Calculated properties

Compound	Space group	Case	Functional	Remark	Result	experiment
Hg2CuTi-type Mn₂CoGe	-	Mo_Mn (next to 4 Co and 4 Mn), 1 in 16	DFT (PBEsol)	doubtful	lattice parameter a 5.670 Å; ⟨d_NN⟩ (dopant site, 8-fold coordination) 2.490 Å; relative change in mean atomic volume 1.190 %	-
B12GeC2	Cm	Zn substituting for B (site 2 of 8), 1 in 24	DFT (PBEsol)	-	lattice parameter a 9.111 Å; unit-cell edge length b 5.769 Å; lattice constant c 5.626 Å; ⟨d_NN⟩ (dopant site, 6-fold coordination) 2.164 Å; relative change in mean atomic volume 3.417 %	-
Pt4AlGa7	P-43m	-	r2SCAN meta-GGA	-	lattice parameter a 5.929 Å	-
α-Co	#194	-	DFT (PBEsol)	-	lattice parameter a 2.458 Å; lattice constant c 3.967 Å; calculated density 9.430 g/cm3; average nearest-neighbor distance ⟨d_NN⟩ 2.439 Å; shortest interatomic distance 2.439 Å	a = 2.51, c = 4.1 Å (α, hcp), density 8.9 g/cm³ (hexagonal, 298 K)
RuIrO4	Cmmm	under -1.5% of biaxial strain in the (100) plane ({110} on the underlying tetragonal axes)	DFT (PBEsol)	-	lattice parameter a 6.232 Å; unit-cell edge length b 6.370 Å; lattice constant c 3.087 Å	-
Ge2SSe	-	In substituting for Ge (next to 2 S and 1 Se) in a sheet, 1 in 16	DFT (PBEsol)	-	lattice parameter a 3.862 Å; unit-cell edge length b 4.035 Å; thickness between the outermost atoms 2.727 Å; ⟨d_NN⟩ (dopant site, 3-fold coordination) 2.762 Å; areal strain based on area per atom -0.315 %	-
rutile-type ZrO2	P42/mnm	-	DFT (PBEsol)	-	lattice parameter a 4.854 Å; lattice constant c 3.243 Å; calculated density 5.356 g/cm3; average nearest-neighbor distance ⟨d_NN⟩ 2.098 Å; shortest interatomic distance 2.098 Å	ZrO2 (α, monoclinic, P21/c): density 5.68 g/cm³ (293 K)
FePtNi	Cm	-	DFT (PBE)	-	lattice parameter a 13.49 Å; unit-cell edge length b 2.687 Å; lattice constant c 4.534 Å	-
Cd3ZnSe4	P-43m	Sb substituting for Se, 1 in 16	DFT (PBEsol)	-	lattice parameter a 5.997 Å; ⟨d_NN⟩ (dopant site, 4-fold coordination) 2.684 Å; relative change in mean atomic volume 1.165 %	-
alpha-Al₂O₃	-	-	r2SCAN meta-GGA	-	lattice parameter a 4.756 Å; lattice constant c 12.99 Å	a = 4.759 Å (sapphire, single crystal)
In₂GaP₂As	#156	Te_P (next to 3 Ga and 1 In), 25% Te	r2SCAN meta-GGA	-	lattice parameter a 4.220 Å; lattice constant c 10.50 Å; ⟨d_NN⟩ (dopant site, 4-fold coordination) 2.782 Å; relative change in mean atomic volume 9.025 %	-
Sn₂PtS₂Se₄	#8	-	PBE+D3(BJ)	-	lattice parameter a 13.03 Å; unit-cell edge length b 3.756 Å; lattice constant c 8.585 Å	-
Al₆P₅As	#115	-	DFT (PBEsol)	-	lattice parameter a 3.892 Å; lattice constant c 16.50 Å	-
Mo₃ReS₈	#25	-	r2SCAN+D3(BJ)	-	lattice parameter a 3.163 Å; unit-cell edge length b 12.28 Å; lattice constant c 5.501 Å	-
WTe2	-	sheet	DFT (PBE)	-	lattice parameter a 3.489 Å; unit-cell edge length b 6.312 Å; average nearest-neighbor distance ⟨d_NN⟩ 2.755 Å; thickness between the outermost atoms 4.180 Å; average nearest-neighbor distance around W (CN = 8) 2.797 Å	-
AgAlTe₂	#6	Cd_Ag (site 3 of 4), 25% Cd	DFT (PBEsol)	-	lattice parameter a 7.700 Å; unit-cell edge length b 7.836 Å; lattice constant c 7.232 Å; ⟨d_NN⟩ (dopant site, 4-fold coordination) 2.884 Å; relative change in mean atomic volume 1.226 %	-
BaCu₂As₂	#139	Ni_Cu, 1 in 10	DFT (PBEsol)	-	lattice parameter a 4.176 Å; lattice constant c 11.47 Å; ⟨d_NN⟩ (dopant site, 4-fold coordination) 2.353 Å; relative change in mean atomic volume -0.470 %	-
sillimanite (Al₂SiO₅)	-	-	r2SCAN meta-GGA	-	lattice parameter a 7.671 Å; unit-cell edge length b 5.769 Å; lattice constant c 7.498 Å	a = 7.675, b = 5.775, c = 7.486 Å (diffraction, on the paper's own axes)
ordered ZnS₀.₅Te₀.₅	#156	-	r2SCAN meta-GGA	-	lattice parameter a 4.068 Å; lattice constant c 6.688 Å; calculated density 5.032 g/cm3; average nearest-neighbor distance ⟨d_NN⟩ 2.417 Å; average nearest-neighbor distance around Zn (CN = 4) 2.502 Å	-
LaIrSi₃	#107	Pd_Ir, 1 in 5	r2SCAN meta-GGA	-	lattice parameter a 4.302 Å; lattice constant c 9.826 Å; ⟨d_NN⟩ (dopant site, 5-fold coordination) 2.446 Å; relative change in mean atomic volume 0.265 %	-
PtNiCuAl₃	#99	-	r2SCAN meta-GGA	-	lattice parameter a 2.987 Å; lattice constant c 8.759 Å; calculated density 8.463 g/cm3; average nearest-neighbor distance ⟨d_NN⟩ 2.546 Å; shortest interatomic distance 2.501 Å	-
CdHgSeTe	Pmm2	-	r2SCAN meta-GGA	-	lattice parameter a 4.515 Å; unit-cell edge length b 4.518 Å; lattice constant c 6.330 Å	-
Ti	P6/mmm	-	DFT (PBEsol)	-	lattice parameter a 4.515 Å; lattice constant c 2.800 Å; calculated density 4.825 g/cm3; average nearest-neighbor distance ⟨d_NN⟩ 2.671 Å; shortest interatomic distance 2.607 Å	a = 4.627, c = 2.83 Å (polycrystal, X-ray diffraction); Ti (α, hexagonal, P63/mmc): density 4.5 g/cm³
ordered Cd₀.₅Zn₀.₅Te	#156	-	DFT (PBE)	-	lattice parameter a 4.511 Å; lattice constant c 7.463 Å; calculated density 5.466 g/cm3; average nearest-neighbor distance ⟨d_NN⟩ 2.731 Å; shortest interatomic distance 2.683 Å	-